DFT results

According to GLLB-SC, Cd2SeTe [P3m1] has a calculated smallest direct gap of 0.836 eV.
At the optB86b-vdW level, SnSi7C8 [Pm] shows a calculated smallest direct gap of 1.673 eV.
Experimentally, GaAl2N3 (alloy, P63mc) has a band gap of 4.87 eV (film, optical transmittance and reflectance). At the HSE06@PBE level, GaAl2N3 [P-3m1] (biaxially strained by -1.2% in the (0001) plane) shows a calculated smallest direct gap of 4.068 eV.
According to HSE06@PBE, SiGeO4 [Cmmm] (uniaxially strained by +3% along [001], zero transverse strain) has a calculated smallest direct gap of 4.042 eV.
According to HSE06, Pb2HfTiO6 [Amm2] (remark: doubtful: the step to a band edge, which was taken from another method's bands, may not hold here) has a calculated smallest direct gap of 3.643 eV.
According to PBEsol+D3(BJ), Al4S3Se3 [P2/m] has a calculated smallest direct gap of 0.556 eV.
According to HSEsol, Sr2ZrTiO6 [P4/mmm] has a calculated smallest direct gap of 3.672 eV.
At the rev-vdW-DF2 level, GeBi3SbTe7 [P3m1] (biaxially strained by -1.5% in the (0001) plane) shows a calculated smallest direct gap of 0.405 eV.
At the revPBE level, alpha-BeSO4 (under 2 GPa pressure) shows a calculated smallest direct gap of 7.549 eV.
According to HSEsol, ZnGeO2 [P4/nmm] has a calculated smallest direct gap of 2.946 eV.
According to rev-vdW-DF2, Ge2Sc2Te5 [P-3m1] has a calculated smallest direct gap of 0.773 eV.
According to HSE06@PBE, Hf3SiO8 [C2/m] (biaxially strained by +1% in the (010) plane) has a calculated smallest direct gap of 4.497 eV.
At the PBE0 level, GeSi7 [P-4m2] (biaxially strained by -3% in the (001) plane) shows a calculated smallest direct gap of 2.091 eV.
When Y2O3 (cubic, Ia-3) is measured, the band gap is 5.6 eV. At the HSE06 level, hexagonal Y2O3 [P-3m1] shows a calculated smallest direct gap of 5.836 eV.
At the SCAN level, trigonal K3NaCr2O8 shows a calculated smallest direct gap of 3.154 eV.
In experiments on Al0.5In0.5N (alloy, wurtzite, P63mc), the optical gap is 2.56 eV (film, sputtered on sapphire, degenerate n-type 10^20-10^21 cm-3, Burstein-Moss shifted). At the HSE06@PBE level, InAlN2 [P3m1] (biaxially strained by -2% in the (11-20) plane) shows a calculated smallest direct gap of 2.149 eV.
According to PBE, a sheet of SnS2 has a calculated smallest direct gap of 1.824 eV.
When ScCuS2 (P3m1) is measured, the smallest direct gap is 2.3 eV (optical absorption). At the PBE level, ScCuS2 [P3m1] shows a calculated smallest direct gap of 1.503 eV.
At the HSE06@PBE level, YAuO2 [P63/mmc] (biaxially strained by -1.5% in the (0001) plane) shows a calculated smallest direct gap of 3.504 eV.
When MgO (Fm-3m) is measured, the band gap is 7.83 eV. According to LDA, B4 MgO has a calculated smallest direct gap of 3.403 eV.
At the HSE06@PBE level, a sheet of Ga3Se2S (+1.5% equibiaxial in-plane strain) shows a calculated smallest direct gap of 2.495 eV.
When CdZn4S5 (alloy, F-43m) is measured, the band gap is 3.25 eV (film, 190 nm, optical absorption). At the r²SCAN level, CdZn4S5 [P3m1] (biaxially strained by +2% in the (0001) plane) shows a calculated smallest direct gap of 2.028 eV.
In experiments on unstrained GeBiSbTe4 (trigonal, R-3m), the band gap is 0.2 eV. According to rVV10, GeBiSbTe4 [R-3m] (uniaxially strained by +2% along [1-100], zero transverse strain) has a calculated smallest direct gap of 0.337 eV.
At the PBE level, delafossite LaCuO2 shows a calculated smallest direct gap of 2.559 eV.